Calculations on CoNiCuAl (space group F-43m, no. 216) with GGA-PBE (remark: not the ground state) yield a density of states N(E) averaged over approximately EF ± 0.2 eV of 1.201 states/eV per atom, an avg. Fermi velocity vF of 2.318 10⁵ m/s, a spin polarisation near the Fermi level of -56.26 % and a largest local magnetic moment (spin contribution) of 0.770 μB. With AM05, we obtain for D03 Mn₃Ge (remark: doubtful) a density of states N(E) averaged over approximately EF ± 0.2 eV of 0.786 states/eV per atom, an avg. Fermi velocity vF of 1.826 10⁵ m/s, a spin polarisation near the Fermi level of 86.44 %, a largest local magnetic moment (spin contribution) of 2.558 μB and an energy relative to the P63/mmc phase of -78.04 meV atom⁻¹. When Mn3Ge (P63/mmc) is measured, the ordered moment is 2.2 μB (for Mn, give or take 0.1, at 10 K, by polarised neutron diffraction, on a single crystal). With PBE+D3(BJ), we obtain for NbMoS₂Se₂ (space group P-6m2, no. 187) (under biaxial strain of -1.5% in the (0001) plane) a density of states N(E) averaged over approximately EF ± 0.2 eV of 0.494 states/eV per atom, an energy difference ΔE with respect to the unstrained lattice of 6.013 meV atom⁻¹ and a direction-averaged in-plane stress σip (positive for tension) of -3.437 GPa. With GGA-PBEsol, we obtain for TaMoCN (space group P3m1, no. 156) (+1.2% shear, axes [0001] and [1-100]) a density of states N(E) averaged over approximately EF ± 0.2 eV of 0.261 states/eV per atom, an avg. Fermi velocity vF of 3.688 10⁵ m/s, an energy difference ΔE with respect to the unstrained lattice of 1.284 meV atom⁻¹ and a shearing stress of 3.277 GPa. With rev-vdW-DF2, we obtain for Pb₄C₃Ge (space group R3m, no. 160) a density of states N(E) averaged over approximately EF ± 0.2 eV of 0.225 states/eV per atom. With GGA-PBE, we obtain for NbSi₄C₅ (space group P3m1, no. 156) a density of states N(E) averaged over approximately EF ± 0.2 eV of 0.339 states/eV per atom. With DFT-LDA, we obtain for TiSiP₂I₂ (space group Pm, no. 6) (external pressure of 2 GPa) a density of states N(E) averaged over approximately EF ± 0.2 eV of 0.327 states/eV per atom. Calculations on VCoB2 (space group I-4m2) (at 7.5 GPa) with GGA-PBE yield a density of states N(E) averaged over approximately EF ± 0.2 eV of 0.480 states/eV per atom. Calculations on TaNb₂Ru₃ (space group P4/mmm, no. 123) (under biaxial strain of -1.2% in the (100) plane) with r2SCAN meta-GGA yield a density of states N(E) averaged over approximately EF ± 0.2 eV of 0.964 states/eV per atom. Calculations on MnCo₃Pt₂Pd₂ (space group Pmmm, no. 47) with GGA-PBEsol yield a density of states N(E) averaged over approximately EF ± 0.2 eV of 1.494 states/eV per atom, a spin polarisation near the Fermi level of -29.95 % and a largest local magnetic moment (spin contribution) of 2.740 μB. Calculations on PtGe₂ (space group Pnnm, no. 58) (under biaxial strain of -1% in the (001) plane) with r2SCAN meta-GGA yield a density of states N(E) averaged over approximately EF ± 0.2 eV of 0.379 states/eV per atom, an energy difference ΔE with respect to the unstrained lattice of 2.485 meV atom⁻¹ and a direction-averaged in-plane stress σip (positive for tension) of -1.975 GPa. With GGA-PBEsol, we obtain for Pt₇Cu (space group Fm-3m, no. 225) a density of states N(E) averaged over approximately EF ± 0.2 eV of 1.265 states/eV per atom.